We ran PBE0 on delafossite ScCuO2 (space group R-3m) (+1.2% uniaxial strain along [0001]) and found that its calculated energy gap is 4.39 eV. When unstrained ScCuO2 (3-layer polytype, R-3m) is measured, the optical gap is 3.88 eV (powder, UV-vis absorption spectra).
When Al3B5As8 (space group Pm) (at 4 GPa) is calculated with LDA, the cell volume per atom is 15.6 Å^3/atom.